Calculated properties

## orthorhombic CuLiTi$_{4}$ (space group Cmmm, orthorhombic)
DFT (r2SCAN) results
electronic density of states near the Fermi level (within about 0.2 eV): 0.671 states/eV per atom

## monoclinic magnesium metagermanate (MgGeO$_{3}$) (space group C2/m, monoclinic)
rigid-ion Morse (force field) results
mean atomic volume: 11.1 Å3/atom
experiment: MgGeO3 (C2/c): volume = 10.88 Å³/atom (293 K, diffraction)

## trigonal PdSe$_{8}$SrV$_{2}$ (space group P-3, trigonal)
DFT (PBEsol) results
Voigt–Reuss–Hill shear modulus: 14.43 GPa
aggregate Young's modulus Y (VRH): 38.86 GPa
elastic constant C$_{11}$: 59.09 GPa
elastic constant C$_{12}$: 33.78 GPa
elastic constant C$_{13}$: 33.57 GPa

## tetragonal NiRu$_{2}$W (space group P4/mmm, tetragonal)
PET-OMat-S (machine-learned potential) results
mean atomic volume: 13.6 Å3/atom

## tetragonal HfN$_{2}$OZr (space group I4mm, tetragonal)
SCAN+rVV10 results
remark: doubtful
effective mass of electrons: 0.35 mₑ

## CsMgZn3Sb3 (space group Pmm2), on the lattice of CsMgZn3As3
DFT (r2SCAN) results
average nearest-neighbour interatomic distance: 2.761 angstrom
average distance from the Sb site to its first coordination shell: 2.690 angstrom

## orthorhombic indium(II) telluride (InTe) (space group Immm, orthorhombic)
DFT (LDA) results
mean atomic volume: 28.0 Å3/atom
experiment: InTe (Fm-3m): volume = 29.22 Å³/atom (diffraction)

## cubic Mn$_{3}$Pb (space group Pm-3m, cubic)
AM05 results
remark: not the ground state
electronic density of states near the Fermi level (within about 0.2 eV): 1.414 states/eV per atom
⟨v$_{F}$⟩: 2.413 10⁵ m/s
spin polarisation near the Fermi level: -53.00 %
max. atomic spin moment m$_{s}$: 3.627 μB

## orthorhombic AuTa$_{2}$ (space group Fmmm, orthorhombic)
DFT (LDA) results
mean atomic volume: 16.9 Å3/atom

## trigonal F$_{6}$KRbZr (space group P312, trigonal)
DFT (r2SCAN) results
mass density: 2.913 g/cc
average nearest-neighbour interatomic distance: 2.179 angstrom
length of lattice vector a: 6.393 angstrom
cell length c: 5.310 angstrom
average distance from the K site to its 6 nearest neighbors: 2.622 angstrom

## Mg3PCl3 (space group Pm-3m)
DFT (LDA) results
E$_{f}$: -1.56 eV atom⁻¹

## CaAg2S4 (space group I41/a)
DFT (r2SCAN) results
remark: doubtful: the gap is so narrow that the bands may be crossed or inverted
theoretical band gap: 0.14 eV